Computed values

Formula  Space group  lab value  Method  Remark  Highest-frequency Γ mode without LO–TO splitting [cm⁻¹]
BiCuTe2  P3m1  -  r²SCAN+rVV10  without LO-TO splitting  162
magnesium gallium oxide  P2_1/c  MgGa2O4 (alloy, Fd-3m): highest zone-centre phonon = 752.2 cm⁻¹ (Raman)  r²SCANh  without LO-TO splitting  772
Na2CoGeO4  Pc  -  r²SCAN+U  without LO-TO splitting  771
calcite-type scandium orthoborate  -  -  r²SCANh  without LO-TO splitting  1253
rock-salt calcia  -  highest zone-centre phonon = 295 cm⁻¹ (infrared dielectric response)  r²SCAN0  without LO-TO splitting  297
LaSbS3  P2_1/c  -  r²SCAN+rVV10  without LO-TO splitting  364
BaSnO2  P21/c  -  HSE  without LO-TO splitting  631
Ba2ErSbO6  Fm-3m  -  r²SCAN0  without LO-TO splitting  802
MnGa4O8  C2/m  -  r²SCAN  without LO-TO splitting  795
SrMg2Ga2N4  Cm  -  r²SCANh  without LO-TO splitting  739
Gd3CuO6  Cmmm  -  r²SCAN+U  without LO-TO splitting  628
Ba4Nb2WO12  R-3m  -  r²SCANh  without LO-TO splitting  872
Na2CuP  Cmcm  -  r²SCAN+rVV10  without LO-TO splitting  378
Sr2GeO4  P21/c  -  r²SCAN  without LO-TO splitting  800
SrBe3O4  P-62c  -  r²SCANh  without LO-TO splitting  1014
Ruddlesden–Popper Ba3Zr2O7  -  -  r²SCANh  without LO-TO splitting  669